Computed values

r²SCAN gives NaGdSiS4 in P212121 a formation energy of -1.54 eV per atom. As measured, CuSe (α, P63/mmc) has a formation enthalpy of -39.5 kJ/mol (298.15 K, direct synthesis calorimetry). HSE06 predicts that copper(II) selenide in No. 15 has a formation energy of -0.11 eV per atom. r²SCAN predicts that VIrP in No. 62 has a volume of 13.5 Å³ per atom. PBE predicts that CoOs<sub>4</sub>Ir<sub>4</sub> in No. 139 has a density of 20.88 g/cm³, an energy above competing phases of 48 meV/atom, a cohesive energy of 7.51 eV/atom and a states at Fermi level of 0.73 per eV per atom. r2SCAN+U gives MnCrO2(OH)2 in Pc a largest atomic moment of 3.41 μB and a magnetisation of 1.27 T. As measured, CrCl2 (distorted rutile, Pnnm) has an ordered moment of 3.86 μB (for Cr). r2SCAN+U gives chromium(II) chloride in No. 14 a largest atomic moment of 3.46 μB, a magnetisation of 0.64 T and a lead of parallel spins over the best other order of 3 meV per magnetic atom. r²SCAN gives NaLiMgO<sub>2</sub> in No. 156 a net magnetic moment of 0.00 μB per atom. HSE06 gives LuHfTaO<sub>6</sub> in No. 174 a computed least direct gap of 3.97 eV. r2SCAN+U predicts that Cs<sub>2</sub>FeBO<sub>4</sub> in No. 216 has a volume of 15.1 Å³ per atom. r2SCAN with spin-orbit coupling gives Cs2CuAuO2 in Fmmm a spin splitting at the valence edge in r2SCAN of 0.000 meV, a Rashba coefficient of the valence edge in r2SCAN of 0.00 eV Å, a spin splitting at the conduction edge in r2SCAN of 0.000 meV, a Rashba coefficient of the conduction edge in r2SCAN of 0.00 eV Å and a valley splitting of the valence edge in r2SCAN of 0.000 meV. r2SCAN+U gives Ba2VO2(PO4) in Cmcm a volume of 14.8 Å³ per atom. r²SCAN predicts that CoMo<sub>2</sub>N<sub>3</sub> in No. 162 has a volume of 9.7 Å³ per atom. r²SCAN gives KNaCdTe2 in Cccm a formation energy of -0.96 eV per atom. r²SCAN gives TaCoNi in Imma a shear modulus of 104 GPa and a Young's modulus of 270 GPa. r2SCAN+U gives V(PO<sub>4</sub>)Cl in No. 15 a computed band gap of 1.25 eV. r²SCAN gives Ta<sub>2</sub>Be<sub>2</sub>C<sub>3</sub> in No. 194 (remark: the magnetic order is undecided) a largest atomic moment of 0.12 μB, a magnetisation of 0.12 T, a size of the spin polarisation at Fermi level of 6 % and a lead of parallel spins over the best other order of 2.2 meV per magnetic atom. r²SCAN predicts that NaGdPt<sub>6</sub>B<sub>2</sub> in No. 191 has a shear modulus of 58 GPa and a Young's modulus of 157 GPa. r²SCAN predicts that SrMgAsF in No. 129 has a formation energy of -2.30 eV per atom. r²SCAN gives ThAl4C4 in I4/m a net magnetic moment of 0.00 μB per atom. r2SCAN+rVV10 predicts that Mn<sub>2</sub>RhPd in No. 139 has a net magnetic moment of 0.00 μB per atom. PBE gives KVP<sub>2</sub>S<sub>7</sub> in No. 5 a formation energy of -0.60 eV per atom. r²SCAN gives ScRhSi in No. 62 a density of 6.12 g/cm³, a cohesive energy of 5.89 eV/atom and a states at Fermi level of 0.348 per eV per atom. Experimentally, KGd2CuMo4O16 (C2/c) has a volume of 13.63 Å³/atom (diffraction). r²SCAN gives KGd<sub>2</sub>CuMo<sub>4</sub>O<sub>16</sub> in No. 15 a volume of 13.5 Å³ per atom. r²SCAN predicts that Ti<sub>8</sub>InPb in No. 83 has a largest atomic moment of 0.60 μB, a magnetisation of 0.00 T, a size of the spin polarisation at Fermi level of 0.0 % and a lead of parallel spins over the best other order of -3.4 meV per magnetic atom. r2SCAN+U predicts that K2CoO3 in Cmcm has a density of 2.85 g/cm³ and an energy above competing phases of 31 meV/atom. HSE06 gives La2NiRhO6 in P21/c a largest atomic moment of 1.68 μB, a magnetisation of 0.00 T and a lead of parallel spins over the best other order of -2 meV per magnetic atom. r²SCAN predicts that VFeSi in No. 62 has a largest atomic moment of 2.28 μB, a magnetisation of 0.00 T, a size of the spin polarisation at Fermi level of 0.0 % and a lead of parallel spins over the best other order of -34 meV per magnetic atom. r²SCAN gives CsBiP<sub>2</sub>O<sub>7</sub> in No. 8 an electronic permittivity by r2SCAN of 2.81. r2SCAN+rVV10 predicts that SrBiO2Cl in P21/m (no spin) has a volume of 21.5 Å³ per atom. r²SCAN gives NaLuTaReO<sub>8</sub> in No. 82 a computed band gap of 2.77 eV. PBE predicts that CaAu in No. 221 has a net magnetic moment of 0.00 μB per atom. PET-OMat, by heating in classical dynamics gives KTlFe2O4 in R-3 (temperature: 800) a temperature of its mean structure's first change of symmetry in dynamics under a universal potential of 375 K.